CsNi3In5 intermetallic [P6/mmm] was studied in r2SCAN+rVV10, where its area-weighted mean surface energy from the Wulff construction equals 0.64 J/m², its percentage area of the main crystallographic form in the equilibrium habit equals 49 %, its particle flatness (Wulff model) equals 2.42, its elongation of the crystal's equilibrium form equals 1, its ECS sphericity equals 0.82 and its formation energy of a 5-nanometer particle equals -0.050 eV atom⁻¹.

ordered CdSe0.75S0.25 [Pmn21] was studied in HSE06 hybrid DFT, where its calculated min. direct gap equals 1.68 eV and its calculated Eg (with SOC) equals 1.58 eV.

Within r2SCAN+rVV10, a neutral Zn vacancy in ZnTe [F-43m] (Zn-rich) is found to have a formation energy of 2.5 eV.

AcCu8In7O16 (actinium copper indium oxide) [Cmcm] was studied in HSE06 hybrid DFT, where its ρ_calc equals 6.47 g/cm^3 and its ΔE vs. competing phases equals 31 meV per atom.

The (112) face of Nb2Co2AlSb (niobium cobalt aluminum antimonide) [P-4m2] (ISPIN = 1) was studied in r2SCAN meta-GGA, where its E_surf equals 2.2 J/m².

Within HSE06 hybrid DFT, LiAgAlBS4 [I-4] is found to have a calculated min. direct gap of 3.85 eV.

The (010) face of CsSc3O5 (cesium scandium oxide) [Cmcm] was studied in PET-MAD, on structures that it relaxed and DFT didn't (remark: on (010), with the saddle 0.16 eV below the gas), where its MLIP activation barrier Ea for H2O dissociation from the gas phase at MLIP-optimized geometries equals 0.00 eV.

Within vdW-DF3-opt2, Al2Ti2Se4S3 [P-3m1] is found to have a ρ_calc of 4.10 g/cm^3, a ΔE vs. competing phases of 24 meV per atom and an electronic density of states at the Fermi level N(EF) of 0.22 per eV per atom.

Zn3PCl2F [Pm] was studied in r2SCAN meta-GGA, where its ΔHf equals -1.2 eV atom⁻¹.

The (104) face of TiNbAl2 intermetallic [Amm2] was studied in r2SCAN meta-GGA, where its E_surf equals 2.1 J/m².

BaSrCa4Ru8Si8 [P4mm] was studied in r2SCAN meta-GGA, where its elastic shear modulus equals 36 GPa and its E equals 86 GPa.

Zr2CO [P63/mmc] was studied in r2SCAN meta-GGA, where its ρ_calc equals 6.82 g/cm^3, its ΔE vs. competing phases equals 80 meV per atom, its E_coh per atom equals 7.37 eV atom⁻¹ and its electronic density of states at the Fermi level N(EF) equals 0.23 per eV per atom.

Tl2Si4O9 [P63/m] was studied in r2SCAN meta-GGA, where its EST (hole) equals 0.50 eV and its hole polaron level above the VBM equals 1.81 eV.

Within r2SCAN meta-GGA, Ac2Co intermetallic [Pnma] is found to have a calculated band-gap energy of 0.0 eV.

LuAg3Sb2S6 [R3] was studied in r2SCAN+rVV10, where its ΔE vs. competing phases equals 71 meV per atom.

BaBe2O3 (barium beryllium oxide) [Cmcm] was studied in r2SCAN meta-GGA, where its ρ_calc equals 4.75 g/cm^3, its ΔE vs. competing phases equals -7 meV per atom and its E_coh per atom equals 5.95 eV atom⁻¹.

Within HSE06 hybrid DFT, Li4V2O7 [P212121] is found to have a calculated band-gap energy of 5.2 eV.

InAsO3 [Pnma] was studied in r2SCAN meta-GGA, where its ρ_calc equals 6.30 g/cm^3, its ΔE vs. competing phases equals 43 meV per atom and its E_coh per atom equals 4.27 eV atom⁻¹.

HfNb3O6 (hafnium niobium oxide) [R-3] was studied in DFT (PBEsol), where its magnetic moment per atom equals 0.0 μB/atom.

Y3Bi2I2 (yttrium bismuth iodide) [R-3m] was studied in r2SCAN+D4, where its magnetic moment per atom equals 0.0 μB/atom.

ordered Cs0.5Rb0.5SnI2Br [P21] was studied in r2SCAN+rVV10, where its bulk modulus B0 equals 16 GPa.

Cu2Nb4O11 (copper niobium oxide) [P1] was studied in r2SCAN meta-GGA, where its bulk modulus B0 equals 144 GPa.

Within r2SCAN meta-GGA, silver fluosilicate [C2/m] is found to have an elastic shear modulus of 6 GPa and an E of 16 GPa.

alpha-strontium metasilicate was studied in r2SCAN meta-GGA, where its mean atomic volume equals 15 A^3/atom. In experiments on it, the volume is 14.87 Å³/atom (293 K, diffraction).